Zn$_{2}$SnSiSbP$_{3}$ [P1, #1]
functional: PET-MAD-S 1.6 (machine-learned potential)
volume: 22.6 Å³/atom

Ga$_{2}$Al$_{2}$P$_{3}$Sb [R3m, #160], using the Ga$_{2}$Al$_{2}$P$_{3}$As cell parameters
functional: rev-vdW-DF2
DOS within ~0.2 eV of E$_{F}$: 0.031 states/eV per atom

Ag2HgGeSSe3 [Cm], +1% biaxial strain in the (001) plane
functional: HSE12s
calculated smallest direct gap: 0.828 eV

Ta$_{7}$Pt [I4/mmm, #139]
functional: HSE
volume: 17.5 Å³/atom

HgZnC$_{4}$N$_{4}$S$_{4}$ [I$\bar{4}$, #82]
functional: optB88-vdW
remark: doubtful: it relaxed to a cell whose proportions differ from the given one's by over 8%
volume: 18.9 Å³/atom
experiment: volume 19.51 Å³/atom (293 K, diffraction)

TiWVC$_{3}$ [P3m1, #156]
functional: r²SCAN+rVV10
E$_{form}$: -0.54 eV per atom

Rb$_{2}$Cu$_{2}$SSe [Amm2, #38]
functional: r²SCAN+D3(BJ)-ATM
lowest zone-centre optic mode frequency (negative when imaginary): 30.83 cm-1
⟨ε$_{∞}$⟩: 4.114
orientationally averaged refractive index in the long-wavelength limit: 2.028

magnesium telluride (MgTe) [Fm$\bar{3}$m, #225]
functional: PET-MAD-S 1.6+D3(BJ) (machine-learned potential)
isotropic average of the lattice thermal conductivity tensor at room temperature: 6.822 W/(m K)
isotopically pure lattice thermal conductivity κ$_{pure}$ at room temperature, averaged over x, y and z: 6.928 W/(m K)

Cs$_{2}$BiOF$_{5}$ [I4mm, #107]
functional: GGA-PBEsol
remark: doubtful: two programs disagree under PBEsol
volume: 22.5 Å³/atom

Ca$_{4}$Si$_{2}$Se$_{7}$S [Pm, #6], -0.8% isotropic strain within the (100) plane
functional: r²SCAN
volume: 25.4 Å³/atom

MgCd$_{3}$SeTe$_{3}$ [Cm, #8]
functional: MACE-MPA-0+D3(BJ) (machine-learned potential)
E$_{form}$: -0.52 eV per atom

BaCu$_{2}$AsP [I4mm, #107]
functional: GGA-PBEsol
product of resistivity and electron mean free path along the c direction: 18.80 10⁻¹⁶ Ω m²

BaSn$_{3}$Te$_{4}$ [Pm$\bar{3}$m, #221]
functional: GGA-PBEsol
volume: 34.1 Å³/atom

V$_{4}$WAl [P4/mmm, #123]
functional: PBEsol+DMFT
largest screened d-shell local moment in the paramagnetic phase: 0.292 Bohr magnetons
maximum short-time (τ = 0) d-shell moment: 1.950 Bohr magnetons
mass enhancement factor: 1.250

Mg6LaTi [P4/mmm]
functional: TPSS
remark: not the ground state
net magnetization: 0.14 Bohr magnetons per atom

Ta$_{2}$W$_{3}$Nb$_{2}$ [R$\bar{3}$m, #166]
functional: GGA-PBEsol
volume: 16.6 Å³/atom

Zr$_{3}$S$_{4}$Te$_{2}$ [P$\bar{3}$m1, #164], -1% isotropic strain within the (0001) plane
functional: r²SCAN+rVV10
remark: without LO-TO splitting
highest-frequency Γ mode without LO–TO splitting: 330 cm-1

RaSrBr$_{4}$ [R$\bar{3}$m, #166], +1% isotropic strain within the (0001) plane
functional: M08-SO
calculated smallest direct gap: 6.654 eV

RhNiHg$_{2}$ [P4/mmm, #123]
functional: HSE
elastic Debye temperature θ$_{D}$: 252.5 K

Ba2MgCdAu4Zn4 [C2/m]
functional: HSE
DOS within ~0.4 eV of E$_{F}$: 0.380 states/eV per atom

PtNiCuAl$_{3}$ [P3m1, #156], [1$\bar{1}$00] axis strained uniaxially by -1.2%
functional: r²SCAN+rVV10
remark: doubtful
strain energy per atom: 0.741 meV atom⁻¹

zinc-blende ZnTe, shear strain of +4.5% between the [001] and [110] directions
functional: r²SCAN
static dielectric constant κ: 10.6
experiment: unstrained ZnTe (F-43m): static permittivity 9.7

LaPtGe3 [I4mm], +1.5% uniaxial strain along [001]
functional: MACE-MPA-0 (machine-learned potential)
volume: 20.8 Å³/atom

AgKH2 [R3m]
functional: r²SCAN+D4
CBM effective mass: 0.41 m_e

Sr2CrNbO6 [C2/m]
functional: PET-OMat-S+D3(BJ) (machine-learned potential)
remark: not the ground state; without LO-TO splitting
highest-frequency Γ mode without LO–TO splitting: 814 cm-1

Y2Ni2Cu [Immm]
functional: PET-OMat-S (machine-learned potential)
G$_{H}$: 28.59 GPa
Young's modulus E in the Hill approximation: 77.64 GPa
ν$_{VRH}$: 0.358
polycrystalline P-wave velocity: 4.414 km/s
transverse acoustic velocity v$_{T}$ in polycrystalline form: 2.076 km/s
elastic Debye temperature θ$_{D}$: 265.6 K

Sc2In2Ga3N7 [R3m]
functional: revPBE0
calculated smallest direct gap: 2.921 eV

CsCo$_{2}$P$_{2}$ [I4/mmm, #139], [001] axis strained uniaxially by +1.6%
functional: GAM
calculated energy band gap: 0.00 eV

LuScSi2O7 [C2]
functional: GGA-PBEsol
transverse acoustic velocity v$_{T}$ in polycrystalline form: 3.723 km/s
elastic Debye temperature θ$_{D}$: 542.6 K

ZrZn [P4/mmm, #123]
functional: PET-OMAD-S (machine-learned potential)
volume: 17.8 Å³/atom
experiment: ZrZn (Pm-3m): volume 18.56 Å³/atom (diffraction)

Mo2RuAl [P4mm]
functional: r²SCAN
mass per unit volume: 9.002 g/cm³
mean NN distance: 2.616 Å
cell length a: 3.120 Å
c: 6.061 Å
average nearest-neighbor distance at the 14-coordinate Al site: 2.851 Å

Sc$_{2}$InAlGaN$_{5}$ [Cm, #8]
functional: r²SCAN+D3(BJ)-ATM
CBM effective mass: 0.59 m_e